Simulation summary

We ran r²SCAN on hexagonal NaCaTa2O4F (P-6c2) and found that its V/N is 12.3 Å3/atom. When rhombohedral ordered CdSe0.25S0.75 (R3m) (wavelength: 405, thickness: 500, diameter: 20, bias: 1.2, gap: HSE06, bands: semilocal) is calculated with AMSET (on r2SCAN's bands), the μn (photodiode) is 320.4 cm²/Vs and the photodiode hole mobility μh is 32.5 cm²/Vs. When cubic BeCl2 (beryllium chloride) (P2_13) is calculated with PBE0, the calculated VBM–CBM gap is 6.58 eV. We ran r²SCAN on B2P2O7F2 (C2) (remark: without LO-TO splitting) and found that its highest Γ-point phonon frequency is 1281 cm⁻¹. We ran r²SCAN on NiSi5P4 (P21) and found that its crystallographic density Dx is 3.01 g/cm^3, its ΔE vs. competing phases is 26 meV/atom and its energy of cohesion is 4.38 eV atom⁻¹. When trigonal Mg3Ta6O11 (P-3m1) is calculated with r²SCAN, the V/N is 11.8 Å3/atom. When tetragonal ordered Mg0.2Cd0.8Te (I-4m2) is calculated with r2SCAN+rVV10, the r2SCAN-BTE phonon thermal conductivity at 300 K, maximised over all directions is 3.77 W m-1 K-1. When tetragonal AgAuHg (I4mm) is calculated with r2SCAN+rVV10, the net magnetic moment μ is 0.00 μ_B/atom. We ran the Bethe-Salpeter equation for an X-ray absorption spectrum (on r2SCAN's bands) on triclinic AlVO4 (aluminum vanadate) (P-1) (remark: at one of O's 12 sites) and found that its BSE absorption cross-section at the first O K-edge peak is 2.23 Mb. When tetragonal BeH2 (beryllium hydride) (P4_2/mnm) is calculated with r²SCAN, the V/N is 5.6 Å3/atom. Measurements on BeH2 (Ibam) find a volume of 8.09 Å³/atom (diffraction). When tetragonal Ni14BeGe5(101) surface (P4/nmm) (spin polarization neglected) is calculated with r²SCAN, the specific surface energy is 2.00 J/m^2. When Ti5Ru5Sb (P3m1) is calculated with r2SCAN+rVV10, the V/N is 15.6 Å3/atom.